Calculated properties

When intermetallic MnGa₁₂ in Im3̄, #204 is calculated with r²SCAN (remark: doubtful), the shear modulus (VRH average) is 20.95 GPa, the aggregate Young's modulus Y (VRH) is 55.95 GPa, the elastic stiffness c11 is 84.90 GPa, the elastic stiffness c12 is 42.48 GPa, the elastic stiffness c44 is 20.78 GPa and the ν_VRH is 0.335.
When CsO₂Sb in C2/c, #15 is calculated with DD-RSH-CAM, the calculated minimum direct band gap is 4.547 eV.
When 2H-CuO₂Sc (-2% uniaxial deformation along [0001]) is calculated with HSE, the calculated electronic band gap is 3.65 eV. When unstrained CuO2Sc (phase not stated) is measured, the optical gap is 3.3 eV.
When Ba₄GeSi in R3̄m, #166 is calculated with PET-OMAD-S (machine-learned potential), the average volume per atom is 41.0 Å³/atom.
We ran rVV10 on Ru3Al5 in I4mm and found that its calculated electronic band gap is 0.00 eV.
We ran GGA-PBEsol on Ge₅S₄Se in C2/m, #12 and found that its mean Ge-site bond distance (CN = 6) is 2.693 Å.
When intermetallic Ba₂Bi₃ in Immm, #71 is calculated with v2-sregTM, the DOS within ~0.2 eV of EF is 0.448 states/eV per atom.
When YAgSe₂ (yttrium silver selenide) in P4̄2₁m, #113 is calculated with PET-MAD-S 1.6 (machine-learned potential), the elastic stiffness c44 is 27.85 GPa, the ν_VRH is 0.279, the aggregate compressional wave velocity VP is 3.950 km s⁻¹, the polycrystalline shear wave velocity is 2.186 km s⁻¹ and the θD^el is 249.5 K.
We ran GGA-PBEsol on As₂GaIn₂Sb in P3m1, #156 (+1.6% uniaxial deformation along [0001]) and found that its calculated electronic band gap is 0.00 eV.
When intermetallic MnPt₄ in I4/m, #87 is calculated with MACE-MPA-0 (machine-learned potential), the average volume per atom is 15.3 Å³/atom.
When In2AsSb in P-4m2 is calculated with GGA-PBEsol, the average volume per atom is 31.4 Å³/atom.
When Ag₂SeTeTl₂ in P6̄m2, #187 is calculated with AM05 (remark: doubtful: the k-points may have missed a band edge, or a crossing of bands), the calculated electronic band gap is 0.36 eV.
We ran GGA-PBEsol on intermetallic LaZnAl₃ in I4̄m2, #119 (at the lattice parameters of LaZnGa₃) and found that its c-axis resistivity–mean free path product is 31.34 10⁻¹⁶ Ω m².
When intermetallic Pt₃Au₂ in R3̄m, #166 (+1.5% shear deformation between [112̄0] and [0001]) is calculated with HSE, the calculated electronic band gap is 0.00 eV.
We ran PET-MAD-S 1.6 (machine-learned potential) on intermetallic Ba₂Zn in I4/mcm, #140 and found that its formation energy from the elements is -0.10 eV/atom.
When CaHOI in P63mc (at 1.5 GPa) is calculated with evGW0@PBEsol, the calculated electronic band gap is 5.52 eV.
When intermetallic ScSn in Cmcm, #63 is calculated with DFT-LDA (remark: without LO-TO splitting), the highest phonon wavenumber at q = 0 (without LO–TO splitting) is 236 cm-1.
We ran HSE on LaNiAl4Ge2 in R-3m (+1% biaxial strain in the (0001) plane) and found that its average volume per atom is 19.7 Å³/atom.
We ran r²SCAN on AsKNa₂S₄ in I4̄2m, #121 and found that its formation energy from the elements is -0.99 eV/atom.
We ran HISS on BiSbSe₂Te in Cm, #8 (remark: doubtful: it includes the strain energy of another functional's geometry) and found that its mixing energy relative to Sb₂Se₂Te and Bi₂Se₂Te in the R3m structure is 0.747 meV atom⁻¹.
We ran r²SCAN on intermetallic Ti₃Ga₂ in R3̄m, #166 and found that its crystal density is 5.854 g/cm³, its average nearest-neighbor distance is 2.672 Å, its lattice constant a is 4.428 Å, its unit-cell parameter c is 14.19 Å and its mean Ga-site bond distance (CN = 14) is 2.944 Å.
When BeMg₂CdTe₄ (beryllium magnesium cadmium telluride) in P4̄2m, #111 is calculated with SevenNet-l3i5 (machine-learned potential), the shear modulus (VRH average) is 15.22 GPa, the aggregate Young's modulus Y (VRH) is 40.41 GPa, the highest Gamma-point phonon wavenumber of the calculated cell is 334.1 cm-1, the mixing energy relative to BeCd₃Te₄ and BeMg₃Te₄ in the P4̄3m structure is 0.524 meV atom⁻¹, the ν_VRH is 0.328 and the aggregate compressional wave velocity VP is 3.664 km s⁻¹.
When GePb₅Sn₂ in Pm, #6 ((001) biaxial strain, ε = +4.5%) is calculated with r²SCAN, the DOS within ~0.2 eV of EF is 0.250 states/eV per atom, the strain-induced change in total energy is 29.23 meV atom⁻¹ and the mean in-plane normal stress in the tension-positive convention is 2.512 GPa.
When intermetallic TaRhAuMn in I4̄m2, #119 is calculated with r²SCAN, the DOS within ~0.4 eV of EF is 0.498 states/eV per atom, the highest Gamma-point phonon wavenumber of the calculated cell is 214.3 cm-1 and the largest local magnetic moment (spin contribution) is 3.662 μB.
We ran PET-OMAD-S (machine-learned potential) on Ba₃SSe₂ in C2/c, #15 and found that its frequency of the lowest Γ-point optical mode (negative values denote imaginary frequencies) is 61.95 cm-1, its κl,avg (300 K) is 3.236 W/m·K and its direction-averaged lattice contribution to the thermal conductivity at room temperature with every element isotopically pure is 3.254 W/m·K.
When Al₇N₃Sb₄ in R3, #146 is calculated with r²SCAN, the hole effective mass mh* harmonically averaged over directions is 0.905 m_0.
When zircon-type lutetium phosphate in I4₁/amd, #141 (-3% uniaxial deformation along [001]) is calculated with HSE06+BSE (remark: doubtful), the Eb^exc of the direct-exciton ground state is 2.326 eV, the first bright exciton energy EX is 5.925 eV and the BSE refractive index at 589 nm is 1.859. Experiment gives unstrained LuPO4 (I41/amd) a refractive index of 1.675 (at 589 nm, in the basal plane).
When Cs₄ZnP₂ (cesium zinc phosphide) in R3̄m, #166 is calculated with r²SCAN, the calculated electronic band gap is 1.16 eV.
We ran GGA-PBEsol on iron(III) tantalate in I4̄m2, #119 ((001) biaxial strain, ε = -1.2%) and found that its magnetic moment per atom is 0.00 Bohr magnetons per atom.
We ran r²SCAN on tellurium dioxide in C2, #5 ((100) biaxial strain, ε = +3%) and found that its average volume per atom is 16.4 Å³/atom. In the lab, unstrained TeO2 (P41212) shows a volume of 14.70 Å³/atom (diffraction).
When TaW4Ru in Cmm2 is calculated with vdW-DF (remark: doubtful: it includes the strain energy of another functional's geometry), the formation energy from the elements is 0.03 eV/atom.
When Li₂BaS₂ (lithium barium sulfide) in I4/mmm, #139 is calculated with r2SCAN0, the calculated electronic band gap is 3.91 eV.